Simulation summary

vdW-DF-cx run on ZnAlBO₄ [I-4, no. 82] finished: cell volume per atom = 10 Å^3/atom
r2SCAN run on Hf₄CN₃ [P4/mmm, no. 123] finished: unit-cell parameter a = 3.221 Å, c = 9.110 Å, mass per unit volume = 13.49 g/cm^3, avg. NN distance rNN = 2.253 Å
r2SCAN+rVV10 run on CaFeO₂ [C2/m, no. 12] finished: cell volume per atom = 12 Å^3/atom; vs observed: CaFeO2 (P4/mmm): volume 12.69 Å³/atom (diffraction)
PET-OMat-S (machine-learned potential) run on Zr2NbMoN4 [Pmm2] finished: lowest Γ-point phonon frequency excluding acoustic modes (imaginary reported as negative) = 126.6 1/cm
TM run on Zr₃TiPd₂ [Amm2, no. 38] finished: mean density of states in a window of roughly ±0.4 eV centred on EF = 0.755 states/eV per atom, mixing energy relative to Zr₂Pd and Ti₂Pd in the I4/mmm structure = 26.14 meV/atom
LDA run on In₃Ga₂P₃Sb₂ [R3m, no. 160] (remark: doubtful: it includes the strain energy of another functional's geometry) finished: heat of formation = -0.1 eV/atom
HSE06 run on SrAg₂Cu [R3m, no. 160] finished: theoretical bandgap = 0.0 eV
PBEsol run on Nb₄B₂SnS [P-6m2, no. 187] finished: B0 = 180 GPa
PET-MAD-S 1.6 (machine-learned potential) run on SrCa₃Li₂ [P4mm, no. 99] (remark: without LO-TO splitting) finished: ω_max(Γ) = 255 1/cm
PBEsol run on Sr₂MnO₂F₂ [I4/mmm, no. 139], using the Sr₂CuO₂F₂ cell parameters finished: lowest Γ-point phonon frequency excluding acoustic modes (imaginary reported as negative) = 122.8 1/cm
HSE06 run on Sr3SSe2 [P-3m1] finished: theoretical lowest direct bandgap = 3.726 eV, orientationally averaged effective hole mass (harmonic average) = 0.499 m_0
PBEsol run on V₆PtSi [Pm-3, no. 200] finished: heat of formation = -0.5 eV/atom
PET-OMat-S (machine-learned potential) run on Ag₃Ga [Pm-3m, no. 221], +1.6% (111) biaxial strain (remark: without LO-TO splitting) finished: ω_max(Γ) = 146 1/cm
vdW-DF-cx run on Cd₂SeO [P-4m2, no. 115] finished: cell volume per atom = 21 Å^3/atom
HSE12+SOC run on La₂RhCuC [P4/mmm, no. 123], using the La₂RhAuC cell parameters finished: mean density of states in a window of roughly ±0.2 eV centred on EF = 0.316 states/eV per atom
r2SCAN50 run on PbGe8Si3 [P3m1], at 4 GPa finished: theoretical bandgap = 1.8 eV